r²SCAN+rVV10 run on Ni3Tl2Se2 in R-3m finished: calculated band gap = 0.00 eV
B3PW91 run on rhombohedral KNbO3 in R3m, +1% biaxial strain in the (10-10) plane finished: calculated band gap = 3.60 eV
GGA-PBEsol run on Cs2SnClBr5 in I4mm finished: calculated band gap = 1.35 eV
r²SCAN run on Nb2AlC MAX phase, +3.6% uniaxial strain along [11-20], other dimensions held finished: calculated band gap = 0.00 eV; vs observed: unstrained Nb2AlC (MAX phase, P63/mmc): band gap = 0 eV (a metal, no gap)
HSE run on ReFe2Si3 in Cmmm finished: calculated band gap = 0.00 eV
HSE06+D3(BJ) run on Hf2Ti2SnS10 in C2/m, +0.8% biaxial strain in the (100) plane finished: calculated band gap = 1.25 eV
r²SCAN+rVV10 run on TlCuF3 in Pm-3m finished: calculated band gap = 0.00 eV
AM05 run on Au6Sn5 in C2/c, +1.5% biaxial strain in the (001) plane, other dimensions held finished: calculated band gap = 0.00 eV
LAK run on Pd2Cu2Sn in C2/m finished: calculated band gap = 0.00 eV
HSE run on LaSmRh4Si4 in Cmmm, -0.5% biaxial strain in the (010) plane (remark: doubtful) finished: calculated band gap = 0.00 eV
HSE run on Ru2CoNi2Al3 in R3m, +3% uniaxial strain along [1-100], other dimensions held finished: calculated band gap = 0.00 eV
GGA-PBEsol run on HfSc2Ga4 in Immm, on the lattice of HfTi2Ga4 finished: calculated band gap = 0.00 eV
vdW-DF-cx run on Pb3MgSe4 in I4/mmm finished: calculated band gap = 0.53 eV
GGA-PBEsol run on perovskite-type Mn4C in Pm-3m, +3.6% uniaxial strain along [001] (remark: doubtful) finished: calculated band gap = 0.00 eV
HSEsol run on KIF6 in R-3m finished: calculated band gap = 5.01 eV
GW (G₀W₀@r²SCAN) run on CuCd2GaTe4 in Pmn2_1 finished: calculated band gap = 1.26 eV
HSE run on ordered Mg0.4Cd0.4Zn0.2Te in Imm2 finished: calculated band gap = 2.21 eV
optB88-vdW run on KCu4S3 in P4/mmm, +1% biaxial strain in the (001) plane finished: calculated band gap = 0.00 eV; vs observed: unstrained KCu4S3 (P4/mmm): band gap = 0 eV (metallic, no gap)
HSE run on InAlBAs3 in Pm, Pm order with 67% unlike pairs finished: calculated band gap = 0.46 eV
HSE run on GaAl4PSb4 in R3m finished: calculated band gap = 0.79 eV
r²SCAN run on NiBi2O6 in P4_2/mnm, spins alternating (001) planes finished: calculated band gap = 0.00 eV
r²SCANh run on Ca2CdPBi in Cmc2_1, -2.25% uniaxial strain along [100], other dimensions held finished: calculated band gap = 0.89 eV
HSE12s run on ScIn3S6 in R-3 finished: calculated band gap = 2.28 eV
DFT-LDA run on NaAc2RuSe6 in Fm-3m (remark: not the ground state) finished: calculated band gap = 0.00 eV
r²SCAN+SOC run on HfTiRh6 in P4/mmm, -1.2% biaxial strain in the (001) plane finished: calculated band gap = 0.00 eV
GW (G₀W₀@r²SCAN) run on SeO2 in P4_2/mbc, -3.6% uniaxial strain along [100], other dimensions held finished: calculated band gap = 5.33 eV
PBEsol+DMFT run on InSnCrCl6 in P3, +1.5% shear strain between [1-100] and [11-20] finished: calculated band gap = 1.88 eV
HSE run on Rb2LiI3Br6 in C2/m finished: calculated band gap = 2.94 eV
HSE run on La6IrO12 in R-3, +3% biaxial strain in the (0001) plane, other dimensions held finished: calculated band gap = 2.22 eV
OFR2 run on MoCo3 in P-6m2 finished: calculated band gap = 0.00 eV
r²SCAN+rVV10 run on Sc2ZrNiCu2Al3 in Amm2, +2.25% biaxial strain in the (100) plane, other dimensions held finished: calculated band gap = 0.00 eV
TASK run on rhombohedral graphite (C) in R-3m, +2% uniaxial strain along [0001], other dimensions held finished: calculated band gap = 0.00 eV; vs observed: C (diamond, Fd-3m): band gap = 5.45 eV (undoped)